Calculated properties

OFR2 run on titanium tin platinum selenide TiSnPt3Se10 [P3m1], at a pressure of 1.5 GPa finished: theoretical band gap = 0.00 eV
mTASK run on cadmium aluminum telluride Cd3Al2Te6 [R3], lattice fixed to that of Zn3Al2Te6 finished: theoretical band gap = 2.85 eV
LAK run on TiIrPtFe intermetallic [Pmmm] (remark: doubtful) finished: theoretical band gap = 0.00 eV
HSE06 run on zinc tin telluride ZnSnTe2 [R-3m] finished: theoretical band gap = 0.00 eV
PBEsol run on lithium strontium copper fluoride LiSrCuF6 [P312] finished: theoretical band gap = 1.09 eV
r2SCAN run on YAgCuIn [F-43m] finished: theoretical band gap = 0.00 eV
TPSSh run on KAu2PSe4 [I222] finished: theoretical band gap = 1.90 eV
HSE12 run on scheelite-type yttrium orthovanadate [I4_1/a] finished: theoretical band gap = 4.92 eV [measured: YVO4 (I41/amd): band gap = 3.8 eV]
PBEsol run on Ta10MoW intermetallic [C2/m], +1.5% (001) biaxial strain finished: theoretical band gap = 0.00 eV
vdW-DF3-opt1 run on tin(IV) selenide [R-3m] finished: theoretical band gap = 0.00 eV [measured: SnSe2 (P-3m1): band gap = 1.0 eV]
HSE06 run on Ga3BN2P2 [P-4m2] finished: theoretical band gap = 0.99 eV
HISS+SOC run on AgCuZnAl intermetallic [P4mm] finished: theoretical band gap = 0.00 eV
r2SCAN run on TaNbMo2 intermetallic [Pm] finished: theoretical band gap = 0.00 eV
r2SCAN+rVV10 run on scheelite-type calcium molybdate [I4_1/a] finished: theoretical band gap = 3.78 eV [measured: band gap = 3.79 eV (tetragonal scheelite, powder, UV-vis diffuse reflectance)]
vdW-DF-cx run on cesium rubidium lanthanum oxide CsRbLa2O4 [P-6m2] finished: theoretical band gap = 3.15 eV
rev-vdW-DF2+SOC run on barium lanthanum ruthenium oxide Ba2LaRuO6 [R-3] (remark: not the ground state) finished: theoretical band gap = 0.16 eV
LAK run on Ca6S5Se [C2/m], -3% uniaxial strain along [100], other dimensions held finished: theoretical band gap = 2.85 eV
HISS run on CsCl-type PdAl, +1.2% (001) biaxial strain finished: theoretical band gap = 0.00 eV
r2SCAN run on LaTaNbIr2 intermetallic [F222] finished: theoretical band gap = 0.00 eV
HSEsol+SOC run on NbPt6Sn [P4/mmm] finished: theoretical band gap = 0.00 eV
PBEsol run on strontium palladium phosphide SrPdP [I4_1md], uniaxial [100] strain of -0.5% finished: theoretical band gap = 0.00 eV
vdW-DF2 run on LuScCu4O8 [I-4] finished: theoretical band gap = 0.00 eV
r2SCAN+rVV10 run on TiV5Al2C4 [P3m1] finished: theoretical band gap = 0.00 eV
RS-DDH run on rubidium hydride [P6_3/mmc] finished: theoretical band gap = 5.35 eV [measured: RbH (Fm-3m): optical gap = 4.91 eV (at an unstated temperature, by optical transmission)]
GW (G₀W₀@HSE06) run on lead manganese fluoride PbMnF6 [R-3m] finished: theoretical band gap = 6.41 eV
HSE06 run on ZrLiSi [P-6m2] finished: theoretical band gap = 0.00 eV
SG4 run on InGa3P4 [P-43m], on the lattice of InGa3As4 finished: theoretical band gap = 0.56 eV
HSE06 run on thallium indium fluoride TlInF2 [Imma] finished: theoretical band gap = 2.21 eV
HSE06 run on MgSnO3 [Pnma] finished: theoretical band gap = 4.06 eV [measured: MgSnO3 (phase not stated): optical gap = 3.38 eV (film, direct allowed, spray-deposited from 1:1 Mg:Sn solution, annealed at 500 C, Tauc plot)]
WC run on Ag2Ga2SeSTe2 [C2] finished: theoretical band gap = 0.39 eV
HSE06 run on CaMgZn2Al [I-4m2] finished: theoretical band gap = 0.00 eV
HSE06 run on tin sulfide Sn2S [P6_3/mmc] finished: theoretical band gap = 0.00 eV